First-principles data

PBE run on Ta9Co2S6 (P-62m) finished: N(E) within ~0.4 eV of E_F = 0.515 states/eV per atom
r2SCAN run on Th3Al2 (P4/mbm), -1.5% biaxial strain in the (001) plane finished: theoretical bandgap = 0.00 eV [expt.: unstrained Th3Al2 (tetragonal, P4/mbm): band gap = 0 eV (a metal, no gap)]
SevenNet-l3i5 (machine-learned potential) run on tetragonal Co3 Pd1 Pt2 (P4/mmm), +0.8% uniaxial deformation along [110] finished: volume = 13.6 Å³ per atom
PBE run on Mg2Zn5S6Se (R3m) finished: hole effective mass m_h* harmonically averaged over directions = 0.636 mₑ
vdW-DF2 run on Ru3Co (Pmm2), on the lattice of Ru3Ir finished: total magnetic moment per atom = 0.27 μ_B/atom
PBEsol run on trigonal B1 Ga1 N3 Y1 (P3m1) finished: electron band mass = 0.24 mₑ
r2SCAN run on tetragonal O3 Sr1 Zr1 (P4mm) finished: volume = 14.3 Å³ per atom [expt.: O3 Sr1 Zr1 (Pnma): volume = 13.79 Å³/atom (diffraction)]
PBE run on simple cubic Sb, at p = 0.5 GPa finished: N(E) within ~0.2 eV of E_F = 0.497 states/eV per atom, avg. Fermi velocity v_F = 15.65 10⁵ m/s
optB88-vdW+U run on rhombohedral C2 Co1 Mn1 O6 (R-3) finished: theoretical bandgap = 0.00 eV
PBEsol run on tetragonal C2 Si1 W1 (I-42d), under biaxial strain of -1% in the (001) plane finished: volume = 11.5 Å³ per atom
AM05 run on orthorhombic ordered Ta0.5Nb0.5O2 (Cmmm), at p = 12 GPa finished: volume = 11.2 Å³ per atom
PBEsol run on monoclinic ordered TiSi0.5Ge0.5 (C2/m), under biaxial strain of -1.2% in the (001) plane finished: N(E) within ~0.2 eV of E_F = 0.516 states/eV per atom, avg. Fermi velocity v_F = 3.384 10⁵ m/s, energy difference ΔE with respect to the unstrained lattice = 2.670 meV/atom, half-trace of the in-plane stress tensor (compression negative) = -2.410 GPa
PBE run on cubic Cs1 F3 Sn1 (Pm-3m) finished: theoretical bandgap = 1.75 eV
MACE-MPA-0 (machine-learned potential) run on trigonal Al6 N1 P3 Sb2 (P3m1) finished: volume = 21.6 Å³ per atom
rev-vdW-DF2 run on trigonal Mo1 Nb1 S2 Se2 (P3m1) finished: theoretical bandgap = 0.00 eV
PET-OMAD-S (machine-learned potential) run on trigonal ordered In0.5Ga0.5Sb (P3m1), +1.5% uniaxial deformation along [1-100] (remark: without LO-TO splitting) finished: ω_max(Γ) = 194 cm⁻¹
r2SCAN run on orthorhombic Ge3 Ni1 Ru5 Si3 (Imm2), uniaxially strained by +2.4% along [010], zero transverse strain finished: average nearest-neighbor distance ⟨d_NN⟩ = 2.548 Å, minimum first-shell coordination distance d_min of Si = 2.547 Å, first-shell Si bond distance (max.) = 3.025 Å
optB88-vdW run on orthorhombic GeTe finished: volume = 29.1 Å³ per atom [expt.: GeTe (Fm-3m): volume = 26.81 Å³/atom (diffraction)]
PBEsol run on orthorhombic ordered Ga0.5Al0.5P (Pmc2_1), +1.2% uniaxial deformation along [001] finished: a = 3.841 Å, cell parameter along the b axis = 6.645 Å, length of lattice vector c = 6.408 Å, D_calc = 3.221 g/cm^3, average nearest-neighbor distance ⟨d_NN⟩ = 2.361 Å, minimum first-shell coordination distance d_min of P = 2.358 Å
SCAN run on trigonal C1 N1 Nb1 Ta1 (P3m1), +2.4% uniaxial deformation along [0001] finished: N(E) within ~0.2 eV of E_F = 0.513 states/eV per atom, avg. Fermi velocity v_F = 3.804 10⁵ m/s
PBE run on rhombohedral Al1 Ga1 O3 (R-3), under biaxial strain of +1.6% in the (0001) plane finished: a = 5.008 Å, length of lattice vector c = 13.28 Å, D_calc = 4.999 g/cm^3, average nearest-neighbor distance ⟨d_NN⟩ = 1.918 Å, minimum first-shell coordination distance d_min of Ga = 1.950 Å, first-shell Ga bond distance (max.) = 2.143 Å
MEAM (force field) run on rhombohedral Ni1 Pt1 (R-3m), +2.4% uniaxial deformation along [0001] finished: energy difference ΔE with respect to the unstrained lattice = 5.024 meV/atom, stress along the uniaxial loading direction (positive for tension) = 5.060 GPa
PBEsol run on monoclinic Al4 Cd1 Se8 Zn1 (C2) finished: electron band mass = 0.18 mₑ
vdW-DF-C09 run on AlN (F-43m), +2% biaxial strain in the (111) plane, other dimensions held (remark: without LO-TO splitting) finished: ω_max(Γ) = 624 cm⁻¹ [expt.: AlN (F-43m): highest zone-centre phonon = 646 cm⁻¹ (film, infrared spectroscopic ellipsometry)]